Calculated properties

crystal; space group; case; experiment; method; remark; result
Co2Pd8Ga; C2/m; -; -; GGA-PBEsol; -; E_f -0.1 eV per atom
monoclinic Pb3ZnSSe3; Cm; -; -; MACE-MPA-0 (machine-learned potential); without LO-TO splitting; top zone-centre optical mode 205 cm^-1
trigonal Ge9Si7; P3m1; -; -; HSE; -; calculated band gap E_g 0.9 eV
trigonal MnZnS2; P3m1; FM; -; SCAN; -; largest local magnetic moment (spin contribution) 4.315 μB
orthorhombic CsCaClBr2; Cmcm; -; -; TASK; -; m_h* (harmonic average over directions) 1.380 m₀
orthorhombic SrGeZnSb2; Cmc21; -; -; GGA-PBEsol; -; electronic DOS in a window of about ±0.2 eV centered on the Fermi energy 0.137 states/eV per atom
hexagonal InNi5; P-62m; -; -; MS-B86bl; -; calculated band gap E_g 0.0 eV
hexagonal Mn3Ge; P63/mmc; -; ordered moment = 2.2 μB (hexagonal, breathing kagome, for Mn, 10 K, polarized neutron diffraction); LAK; -; "electronic DOS in a window of about ±0.2 eV centered on the Fermi energy 0.660 states/eV per atom; spin polarization near the Fermi level -38.87 %; largest local magnetic moment (spin contribution) 3.627 μB"
In2GaAlSe4; I-4; on the lattice of In2GaAlS4; -; HSE; -; calculated lowest direct band-gap energy E_dir 1.829 eV
rhombohedral Mg2GaN; R-3m; -; -; BEEF-vdW; -; "C13 15.93 GPa; C33 93.34 GPa; C44 13.63 GPa; Poisson's ratio ν_H in the Hill approximation 0.269; v_L (polycrystal) 5.438 km/s; v_t (polycrystal) 3.059 km/s"
Cu3Ag; Pmmn; -; -; MACE-MPA-0 (machine-learned potential); -; atomic volume 14 Å³ per atom
monoclinic Cu2Ni3Sn2; C2/m; -; -; rev-vdW-DF2; -; electronic DOS in a window of about ±0.2 eV centered on the Fermi energy 0.581 states/eV per atom